We ran DFT-PBE on the (100) face of tetragonal hafnium oxide (film thickness 9.0 Å) and found that its valence band maximum below the vacuum level is 5.02 eV. When Cd_In in Ir3In in Pm-3m, no. 221 (substitution level 1/8) is calculated with DFT-PBEsol, the N(E) within ~0.4 eV of EF is 0.991 states/eV per atom. We ran vdW-DF on the (110) surface of LiFe2ZnAs2 in Pmma (5.8 Å film) (remark: doubtful) and found that its N(E) within ~0.2 eV of EF is 0.922 states/eV per atom. We ran DFT-PBE on the (110) face of FeCo3 in P4/mmm, no. 123 (film thickness 5.3 Å) and found that its N(E) within ~0.2 eV of EF is 1.244 states/eV per atom, its spin polarization near EF is -73.51 % and its largest atomic spin magnetic moment is 2.949 Bohr magnetons. We ran MS2 on the (001) surface of rock-salt RbCl in Fm-3m (6.7 Å film) and found that its electron affinity is 0.88 eV. Experiment gives RbCl (Fm-3m) an electron affinity of 0.5 eV (film, photoelectric yield with synchrotron radiation). We ran DFT-PBE on InGaAlN3 in Cm, no. 8 (remark: doubtful) and found that its hole effective mass mh* harmonically averaged over directions is 0.404 m0. When N_O (site 2 of 3) in MnAlO3 in P-1, no. 2 (substitution level 1/18) is calculated with DFT-PBE, the total spin moment per cell is 1 Bohr magnetons and the largest atomic spin magnetic moment is 3.092 Bohr magnetons. We ran PBE+D3(BJ) on the (10-10) face of WZ indium arsenide (film thickness 14.9 Å) and found that its valence band maximum below the vacuum level is 4.82 eV. Experiment gives InAs (F-43m) an ionisation energy of 5.31 eV (photothreshold). We ran PET-MAD-S 1.6 (machine-learned potential) on the (11-20) face of TaWC in P3m1, no. 156 (film thickness 6.1 Å) and found that its surface energy per unit area is 3.77 J/m^2. When Li2ZnGe2O6 in P2 is calculated with RPBE, the average volume per atom is 15.3 Å3/atom. We ran DFT-PBE on the (11-20) face of Rb2LiFeF6 in P-3m1, no. 164 (film thickness 6.1 Å) and found that its electron affinity is 4.03 eV. We ran DFT-PBE on a neutral In-on-Al antisite in InAlO3 in R32 (40-atom cell) and found that its calculated largest eigenvalue gap in the neighborhood of the Fermi level is 2.438 eV and its calculated E_gap (HOMO-LUMO) is 2.438 eV. When NiFe in P4/mmm, no. 123 is calculated with DFT (LDA), the total magnetic moment per atom is 1.49 μB/atom. When Fe0.5Ni0.5 (alloy, Fm-3m) is measured, the saturation moment per atom is 1.56 μB (single crystal, 300 K, disordered, volume magnetization). When v_N (q = 0) (site 1 of 6) in ordered In0.875Al0.125N in Cm, no. 8 (pure-element reservoirs, 32-atom supercell) is calculated with PET-MAD-S 1.6 (machine-learned potential), the defect formation energy is 1.58 eV. We ran DFT-PBEsol on C substituting for N (site 2 of 2) in a sheet of ScNbN2Br2 (25% C) and found that its out-of-plane distance between the outermost atoms is 5.775 angstrom, its average distance from the dopant site to its 4 nearest neighbors is 2.160 angstrom and its relative variation of the area per atom is 0.938 %. When Ge_i (q = 0) in hexagonal-diamond germanium in P63/mmc, no. 194 (cell size N_atoms = 48) is calculated with WC (remark: doubtful), the total spin moment per cell is 0.454 Bohr magnetons and the largest atomic spin magnetic moment is 0.041 Bohr magnetons. When the (100) surface of AgInSe2 in P4/nmm (7.9 Å film) is calculated with PBE+D3(BJ) (remark: doubtful: it includes the strain energy of another functional's geometry), the surface energy per unit area is 0.65 J/m^2. When the (110) surface of IrNiSi2 in Pmm2 (4.5 Å film) is calculated with DFT-PBEsol, the average nearest-neighbor distance is 2.328 angstrom, the z_max − z_min of the slab's atomic positions is 2.490 angstrom and the minimum nearest-neighbour distance is 2.295 angstrom. We ran DFT-PBEsol on the (0001) surface of LiFe6Ge4 in R-3m (19.1 Å film) and found that its work function φ is 4.88 eV. When Sb_Sn in ordered Sn0.25Si0.75 in P3m1, no. 156 (substitution level 1/9) is calculated with DFT-PBE, the lattice parameter a is 4.060 angstrom, the lattice constant c is 6.707 angstrom, the average distance from the dopant site to its 4 nearest neighbors is 2.602 angstrom and the relative variation of the volume per atom is -0.011 %. When an atomically thin sheet of W3SeS5 is calculated with HSEsol (remark: doubtful), the valence band maximum below the vacuum level is 5.88 eV. We ran DFT-PBE on GaAlO3 in R3c, no. 161 and found that its ΔEf is -2.37 eV atom⁻¹. When v_Ge (q = 0) (5-fold site) in LaTiGe2 in Cmcm, no. 63 (pure-element reservoirs, 32-atom supercell) is calculated with BLYP (remark: doubtful: it includes the strain energy of another functional's geometry), the defect formation energy is 2.11 eV. When an atomically thin sheet of H2FeO2 is calculated with HSE03 (remark: doubtful: the result may owe much to the strain of another method's geometry), the valence band maximum below the vacuum level is 2.50 eV.